Simulation summary

Compound  Symmetry  System  Theory  Result  measured
Bi$_3$O$_3$S (10$\bar{1}$4) surface  R$\bar{3}$  -  r²SCAN  surface energy 0.24 J/m²  -
BaZnOS  Cmcm  -  r²SCANh  formation energy -2.08 eV per atom  -
SiP  P4$_2$/m  -  r²SCAN  density 2.33 g/cm³; energy above competing phases 55 meV/atom; cohesive energy 4.16 eV/atom  SiP (Cmc21): density 2.4 g/cm³ (powder)
ZrTe$_3$  P2$_1$/m  -  r²SCAN+D4  density 6.58 g/cm³; energy above competing phases -10 meV/atom; states at Fermi level 0.30 per eV per atom  density 6970 kg/m³, or 6.97 g/cm³
BiAsO4  C2/c  -  r²SCAN+rVV10  shear modulus 86 GPa; Young's modulus 216 GPa  -
CsGaP  Immm  -  r²SCAN  density 3.91 g/cm³; cohesive energy 2.79 eV/atom; states at Fermi level 0.276 per eV per atom  -
LiIrMo$_3$O$_8$  P6$_3$mc  -  r²SCAN+U  formation energy -1.75 eV per atom  -
MnTi$_2$O$_6$  P4$_2$/mnm  -  r²SCAN+U  largest atomic moment 2.59 μB; magnetisation 0.00 T; lead of parallel spins over the best other order -3 meV per magnetic atom  -
Te$_3$Se$_3$  R3  -  r²SCAN+rVV10  bulk modulus 19 GPa  -
AlSiS$_3$  R$\bar{3}$  temperature: 300  r²SCAN+rVV10  lattice thermal conductivity in its best direction at 300 K by the Boltzmann equation in r2SCAN 18.68 W/(m K); mean lattice thermal conductivity with one isotope of each element at 300 K by the Boltzmann equation in r2SCAN 13.46 W/(m K); share of the heat-carrying phonons' scattering that is by four-phonon collisions at 300 K by the Boltzmann equation in r2SCAN 4.2 %; free path beyond which half of the heat is carried at 300 K by the Boltzmann equation in r2SCAN 58.5 nm; lattice thermal conductivity along a at 300 K by the Boltzmann equation in r2SCAN 18.68 W/(m K); lattice thermal conductivity along b at 300 K by the Boltzmann equation in r2SCAN 18.68 W/(m K)  -
Lu4ZrGe2O12  C2/m  -  HSE  volume 11.8 Å³ per atom  -
ScAl$_{13}$N$_{14}$  P3  -  r²SCAN  density 3.30 g/cm³; energy above competing phases 38 meV/atom; cohesive energy 5.84 eV/atom  -
LaAgO$_2$  R$\bar{3}$m  -  HSE  volume 19.4 Å³ per atom  -
VO$_2$  P4/nmm  -  r²SCAN+U  volume 10.6 Å³ per atom  VO2 (P21/c): volume 9.79 Å³/atom (diffraction)
KAg$_2$SbS$_4$  I$\bar{4}$2m  -  r²SCAN  volume 25.4 Å³ per atom  volume 25.01 Å³/atom (diffraction)
ZnGe$_2$Se (11$\bar{2}$0) surface  R3m  -  r²SCAN+rVV10  surface energy 0.92 J/m²  -
ilmenite FeTiO3  R-3  (10-17) surface  r²SCAN  work function 4.37 eV  -
Ca$_2$PtInGaAs$_3$  P3m1  -  r²SCAN+rVV10  density 6.01 g/cm³; cohesive energy 4.04 eV/atom; states at Fermi level 0.306 per eV per atom  -
CsSr2LaNi8P8  P4/nmm  -  r²SCAN  spin polarisation of the current, negative for the minority spin 0.00 %; lowest plasma frequency of any direction 0.19 eV; highest plasma frequency of any direction 4.99 eV; resistivity times mean free path 14.1 10⁻¹⁶ Ω m²; resistivity times mean free path, along the best axis 9.4 10⁻¹⁶ Ω m²; root-mean-square Fermi velocity 4.39 10⁵ m/s  -
CoAl$_4$Ge  I4/mcm  spin-orbit: if heavy  r²SCAN  resistivity at 300 K of a square wire 8 nm wide in r2SCAN, with any correction for spin-orbit coupling 27.0 μΩ cm  -
ZnAlSiAsTe$_3$ (001) surface  Cm  -  r²SCAN  surface energy 0.33 J/m²  -
ordered Mg$_{0.5}$Cd$_{0.5}$P$_2$  F222  -  r²SCAN  bulk modulus 51 GPa  -
Sr2CdH4F2  I4/mmm  -  HSE  calculated band gap 3.07 eV  -
Cr$_4$C$_3$N (115) surface  Fmm2  spin-unpolarized  r²SCAN  surface energy 3.78 J/m²  -
CsSbP$_2$O$_7$  C2  -  r²SCAN  net magnetic moment 0.00 μB per atom  -
BaLa$_2$ZnO$_5$  I4/mcm  -  a learned potential, quasi-harmonic to first order, on a structure that the potential relaxed and DFT didn't  mean linear thermal expansion at 300 K by a learned potential 12.3 10⁻⁶/K; mean linear thermal expansion from 300 to 1000 K by a learned potential 13.2 10⁻⁶/K; mean Grüneisen parameter at 300 K by a learned potential 1.87; thermal pressure coefficient at 300 K by a learned potential 4.39 MPa/K; thermal expansion along a at 300 K by a learned potential 14.7 10⁻⁶/K; thermal expansion along b at 300 K by a learned potential 14.7 10⁻⁶/K  -
BeZn3Al4Sb4Te4  R3m  -  r²SCAN+rVV10  formation energy -0.35 eV per atom  -
LaFe$_3$IrSb$_{12}$ (12$\bar{3}$2) surface  R$\bar{3}$  spin-unpolarized  r²SCAN  surface energy 1.13 J/m²  -
Nb$_4$MoSiP$_2$  I4/mcm  -  r²SCAN  formation energy -0.79 eV per atom  -
TiPd$_3$Pt$_4$ (116) surface  I4/mmm  -  r²SCAN  work function 5.11 eV  -
ordered Hf$_{0.5}$Zr$_{0.5}$Os  Fm$\bar{3}$m  -  r²SCAN  formation energy -0.70 eV per atom  -
PbCd(BO3)2  R-3  -  r²SCAN+rVV10  volume 11.2 Å³ per atom  -